RPBE gives monoclinic Zr8C3N5 (C2/m) (54% unlike-species pairs, C2/m ordering) (remark: doubtful: it includes the strain energy of another functional's geometry) an E_f of -1.36 eV per atom.

PBEsol gives hexagonal CoTiSi (P-62m) a mean atomic volume of 12.6 Å³ per atom.

r2SCAN gives trigonal ordered Sn0.5Ge0.5 (P3m1) a bulk modulus B of 53 GPa.

PBE gives hexagonal CuIO3 (P6_3) a calculated E_gap of 0.94 eV.

PET-OMAD-S (machine-learned potential) predicts that tetragonal TiZrSn2O6 (P4/mmm) (under 12 GPa pressure) has a mean atomic volume of 12.2 Å³ per atom.

vdW-DF-cx gives MgZn2Sn3O6 (P4mm) a DOS within ~0.4 eV of EF of 0.090 states/eV per atom.

LAK predicts that TiO2 (Fd-3m) has a mean atomic volume of 24.8 Å³ per atom. When TiO2 (P42/mnm) is measured, the volume is 10.41 Å³/atom (diffraction).

BLYP gives tetragonal Ta3Mg2NaO10 (P4/mmm) a calculated E_gap of 1.33 eV.

MACE-MPA-0 (machine-learned potential) gives B2 ZrCu (uniaxial [110] strain of -0.8%) a mean atomic volume of 17.5 Å³ per atom.

revPBE predicts that monoclinic WGeO4 (P2/c) (remark: doubtful: it includes the strain energy of another functional's geometry) has a ΔE relative to Pnna of 31.38 meV atom⁻¹.

PET-OMat-S (machine-learned potential) predicts that cubic Cu8O2SeS (F-43m) has a mean atomic volume of 16.9 Å³ per atom.

PBEsol predicts that orthorhombic AuKS5 (Ibam) (strained +1.2% in shear between [010] and [001]) has a calculated lowest direct bandgap of 1.784 eV.